DFT results

rock-salt RbBr (Fm-3m)
functional: rVV10
elastic modulus C33: 41.2 GPa
elastic modulus C44: 3.5 GPa
elastic modulus C66: 3.5 GPa
experimental value: C44 = 3.8 GPa (cubic, single crystal, 300 K)

cubic Na2S
functional: vdW-DF2
elastic modulus C33: 54.1 GPa
elastic modulus C44: 18.0 GPa
elastic modulus C66: 18.0 GPa
experimental value: C44 = 21.3 GPa (antifluorite)

monoclinic Cu6Sn5
functional: r2SCAN+D4
elastic modulus C33: 154 GPa
elastic modulus C44: 39.1 GPa
elastic modulus C66: 43.8 GPa

cubic BaTiO3 (Pm-3m, No. 221)
functional: HSEsol
elastic modulus C33: 348 GPa
elastic modulus C44: 143 GPa
elastic modulus C66: 143 GPa
experimental value: C44 = 108 GPa (cubic, single crystal, paraelectric phase)

spinel Sn3N4 (Fd-3m, No. 227)
functional: vdW-DF3-opt2
elastic modulus C33: 252 GPa
elastic modulus C44: 127 GPa
elastic modulus C66: 127 GPa

rocksalt TbN
functional: r2SCANh
elastic modulus C33: 354 GPa
elastic modulus C44: 129 GPa
elastic modulus C66: 129 GPa

hematite (Fe2O3)
functional: vdW-DF2
elastic modulus C33: 235 GPa
elastic modulus C44: 51.0 GPa
elastic modulus C66: 67.2 GPa
experimental value: C33 = 299.2 GPa (single crystal, 298 K, ultrasonic), C44 = 85.69 GPa (hematite, single crystal, 298 K), C66 = 93.5 GPa (hematite, single crystal)

YCu2 (Imma)
functional: optB86b-vdW
elastic modulus C33: 131 GPa
elastic modulus C44: 17.4 GPa
elastic modulus C66: 18.5 GPa

LuMnO3 (P63cm)
functional: optB86b-vdW
elastic modulus C33: 348 GPa
elastic modulus C44: 94.9 GPa
elastic modulus C66: 53.9 GPa

otavite (CdCO3) (R-3c, No. 167)
functional: revTPSS
elastic modulus C33: 96.9 GPa
elastic modulus C44: 32.9 GPa
elastic modulus C66: 42.0 GPa

hcp Tb
functional: AM05
elastic modulus C33: 86.0 GPa
elastic modulus C44: 22.5 GPa
elastic modulus C66: 25.8 GPa
experimental value: C33 = 74.4 GPa (single crystal), C44 = 21.75 GPa (α, close-packed hexagonal, single crystal, 300 K)

L12 FeNi3 (Pm-3m, No. 221)
functional: r2SCAN0
elastic modulus C33: 260 GPa
elastic modulus C44: 154 GPa
elastic modulus C66: 154 GPa
experimental value: C44 = 124 GPa (298 K)

perovskite KCoF3 (Pm-3m, No. 221)
functional: PBE+U
elastic modulus C33: 121 GPa
elastic modulus C44: 29.8 GPa
elastic modulus C66: 29.8 GPa

diaspore (AlO(OH))
functional: BEEF-vdW
elastic modulus C33: 220 GPa
elastic modulus C44: 89.9 GPa
elastic modulus C66: 113 GPa

chalcopyrite CdSnAs2 (I-42d, No. 122)
functional: PBEsol
elastic modulus C33: 73.8 GPa
elastic modulus C44: 33.0 GPa
elastic modulus C66: 32.6 GPa

cubic BaF2 (Fm-3m)
functional: PBEsol
elastic modulus C33: 96.0 GPa
elastic modulus C44: 26.1 GPa
elastic modulus C66: 26.1 GPa
experimental value: C44 = 25.3 GPa (293 K)

cubic RbCaF3
functional: HSEsol
elastic modulus C33: 121 GPa
elastic modulus C44: 20.7 GPa
elastic modulus C66: 20.7 GPa

wurtzite CdSe (P6_3mc, No. 186)
functional: optB88-vdW
elastic modulus C33: 75.8 GPa
elastic modulus C44: 11.2 GPa
elastic modulus C66: 12.4 GPa
experimental value: C33 = 83.6 GPa (hexagonal, single crystal, constant electric field), C44 = 13.15 GPa (single crystal, 298 K), C66 = 14.5 GPa (300 K)

RhSb3 (Im-3)
functional: r2SCAN
elastic modulus C33: 194 GPa
elastic modulus C44: 52.7 GPa
elastic modulus C66: 52.7 GPa

B2 CoAl (Pm-3m, No. 221)
functional: revPBE+D3
elastic modulus C33: 346 GPa
elastic modulus C44: 169 GPa
elastic modulus C66: 169 GPa

face-centered cubic Pb
functional: BLYP
elastic modulus C33: 38.1 GPa
elastic modulus C44: 11.2 GPa
elastic modulus C66: 11.2 GPa
experimental value: C44 = 14.4 GPa (fcc, single crystal, 298 K)

V6O13 (C2/m, No. 12)
functional: revPBE+D3
elastic modulus C33: 236 GPa
elastic modulus C44: 59.1 GPa
elastic modulus C66: 50.2 GPa

MnB4 (P2_1/c, No. 14)
functional: HSE06+D3
elastic modulus C33: 582 GPa
elastic modulus C44: 278 GPa
elastic modulus C66: 289 GPa

dimorphite (As4S3) (Pnma)
functional: r2SCAN+D4
elastic modulus C33: 14.1 GPa
elastic modulus C44: 7.8 GPa
elastic modulus C66: 7.3 GPa

Ti3SiC2 (P63/mmc)
functional: revPBE
elastic modulus C33: 340 GPa
elastic modulus C44: 144 GPa
elastic modulus C66: 133 GPa

SrGeO3 (Pm-3m, No. 221)
functional: PBE+D3
elastic modulus C33: 300 GPa
elastic modulus C44: 145 GPa
elastic modulus C66: 145 GPa

β-brass (CuZn) (Pm-3m, No. 221)
functional: rev-vdW-DF2
elastic modulus C33: 128 GPa
elastic modulus C44: 83.3 GPa
elastic modulus C66: 83.3 GPa
experimental value: C44 = 82.4 GPa (bcc, single crystal, ordered)

orthorhombic NiSi (Pnma, No. 62)
functional: vdW-DF2
elastic modulus C33: 180 GPa
elastic modulus C44: 72.1 GPa
elastic modulus C66: 86.9 GPa

hauerite (MnS2) (Pa-3, No. 205)
functional: LAK
elastic modulus C33: 116 GPa
elastic modulus C44: 37.4 GPa
elastic modulus C66: 37.4 GPa

monoclinic LaPO4
functional: revTPSS
elastic modulus C33: 174 GPa
elastic modulus C44: 44.3 GPa
elastic modulus C66: 45.7 GPa

InNbO4 (P2/c)
functional: HSE06
elastic modulus C33: 305 GPa
elastic modulus C44: 73.1 GPa
elastic modulus C66: 57.0 GPa

AlTi4N3 (P63/mmc)
functional: PBEsol
elastic modulus C33: 385 GPa
elastic modulus C44: 169 GPa
elastic modulus C66: 162 GPa